Computed values

Compound  Symmetry  System  Functional  Remark  Calculated smallest direct gap [eV]  lab value
Ga₃InO₆  Cm  biaxial ε_∥ = -1%, (010) plane  B3LYP  -  3.775  In0.5Ga1.5O3 (alloy, monoclinic beta-Ga2O3 type (dominant), C2/m): band gap = 4.55 eV (film)
AlBiO₃  R3m  biaxial ε_∥ = -1%, (0001) plane  HSE06@PBE  -  4.044  -
Cs6OCl4  R-3c  +1.6% uniaxial strain along [11-20], other dimensions held  GGA-PBEsol  -  2.228  -
14H-SiC  P3m1  +1.6% uniaxial strain along [1-100]  r²SCAN  -  3.278  unstrained SiC (3C, F-43m): smallest direct gap = 6.0 eV (298 K)
AlN₆Sc₃Y₂  C2/m  -  GGA-PBEsol  doubtful: the gap is so narrow that the bands may be crossed or inverted  0.950  -
CuPt-ordered In2PAs  R3m  +1% uniaxial strain along [0001]  HSE03  -  0.616  -
hexagonal diamond Si  P63/mmc  +1% biaxial strain in the (10-10) plane, other dimensions held  HSE06@PBE  -  1.575  Si (Fd-3m): smallest direct gap = 3.29 eV (at 300 K, by electroreflectance, on a single crystal)
Ti2S3Se  -  sheet, +2% uniaxial strain along a shortest lattice vector, other dimensions held  DFT-LDA  -  0.583  -
Ga2TeSe  R3m  at 1 GPa  r2SCAN+D4  -  0.590  GaTe0.5Se0.5 (alloy, monoclinic, C2/m): band gap = 1.8 eV (nanostructure, photoluminescence)
BrCl₂CsPb  P4/mmm  (100) biaxial strain, ε_∥ = -3%, ε_⊥ = 0  GLLB-SC  -  2.715  unstrained BrCl2CsPb (alloy, Pnma): band gap = 2.88 eV
AlBP₂  -  2D form  rSCAN  -  2.033  -
rhombohedral FeLaO₃  -  biaxial ε_∥ = -1.5%, (0001) plane  GGA-PBE  doubtful  0.596  -
HfO₄Si  I4₁/amd  +1.5% [110]/[001] shear strain  GGA-PBEsol  -  5.772  -
Cd₂Mg₂SSeTe₂  Pmm2  (001) biaxial strain, ε_∥ = +1%, ε_⊥ = 0  HSE06@PBE  -  1.837  -
β-AlGaO₃  -  -  HSEsol  -  5.377  AlGaO3 (alloy, R-3c): band gap = 6.45 eV (film, XPS energy-loss onset)
InN₆Sc₅  P2/m  (001) biaxial strain, ε_∥ = +2.4%, ε_⊥ = 0  HSE  -  1.516  -
INSr₂  R3̄m  -  PBE+D2  -  1.943  -
O₆Si₂Sn  C2  biaxial ε_∥ = +2.4%, (100) plane  revPBE+D3(BJ)  -  3.579  -
AgLaO₂  R3̄m  +2% uniaxial deformation along [0001], cell otherwise fixed  DFT-LDA  -  3.058  -
AlAs₂Ga  P3m1  -  AM05  -  0.728  -
LaLuO₂S  P3m1  (0001) biaxial strain, ε_∥ = +1.5%, ε_⊥ = 0  PBE0@PBE  -  5.019  -
LiMg6GaO8  P4/mmm  -  GGA-PBEsol  -  3.104  -
NaSrIn3P4  P-43m  +1% biaxial strain in the (001) plane  PBE+D3(BJ)  -  0.237  -
InBN2  R3m  -  HSE06@PBE  -  1.910  -
GaN  -  biaxial ε_∥ = -0.75%, (0001) plane  GW (G0W0@PBE)  -  2.884  unstrained GaN (wurtzite, P63mc): band gap = 3.3 eV
WMo3S2Te6  Imm2  -0.75% uniaxial strain along [100]  rev-vdW-DF2  -  0.583  -
Li₂O₆SbV  R3̄  in the unit cell of Li₂SbNbO₆  r2SCAN+rVV10  -  1.970  -
Be4I5Br3  P1  at 1 GPa  HSE06@PBE  -  5.040  -
CdO₆V₂  C2/m  -  LAK  -  2.998  -
IrP₃  Im3̄  in the unit cell of IrAs₃  HSEsol  -  0.950  -
GeO₆PbTi₂  P4/mmm  -  TPSS  -  1.893  -
HfO₆Pb₂Zr  Fm3̄m  -  HSE06@PBE  -  3.507  -